| compound | symmetry | system | functional | remark | result | lab value |
|---|---|---|---|---|---|---|
| Zn2SeTe | R3m | - | rev-vdW-DF2 | - | hole effective mass (harmonic mean over directions) 0.162 m_0 | - |
| In₃GaTe₂Se₂ | - | sheet, +2% in-plane uniaxial strain perpendicular to the shortest lattice vector | PBE+D3 | doubtful | electron affinity χ 4.31 eV | - |
| LaY2ScO6 | P3m1 | - | revPBE | - | effective mass of electrons 1.36 m_0 | - |
| rhombohedral ordered Hg₀.₂Zn₀.₈S | R3m | - | Stillinger-Weber (force field) | - | elastic modulus C44 21.06 GPa | - |
| defect chalcopyrite CdGa₂Te₄ | - | uniaxial [001] strain of +1.5% | GGA-PBE | - | lattice constant a 6.215 angstrom; length of lattice vector c 12.17 angstrom; crystal density 5.385 g/cc; ⟨dNN⟩ 2.703 angstrom; minimum first-shell coordination distance d_min of Cd 2.866 angstrom; distance from Cd to its farthest first-shell neighbor 2.866 angstrom | unstrained CdGa2Te4 (defect chalcopyrite, I-4): density 5.77 g/cm³; unstrained CdGa2Te4 (thiogallate, I-4): a = 6.093, c = 11.81 Å |
| orthorhombic SrPbBiTaO₆ | Amm2 | ordered Amm2 structure with 100% unlike-atom pairs | GGA-PBEsol | - | formation energy -2.10 eV/atom | - |
| tetragonal Pt₂Si | I4/mmm | +2.4% (110) biaxial strain | PET-MAD-S 1.6 (machine-learned potential) | doubtful | ΔE vs. the undeformed cell 13.28 meV atom⁻¹; mean in-plane stress (negative in compression) 6.041 GPa | - |
| hexagonal AlCuO₂ | P6₃/mmc | keeping the ScCuO₂ lattice | GGA-PBEsol | - | low-frequency dielectric constant 16.3 | unstrained AlCuO2 (R-3m): static permittivity 5.5 (single crystal, along c, polarized infrared reflectance) |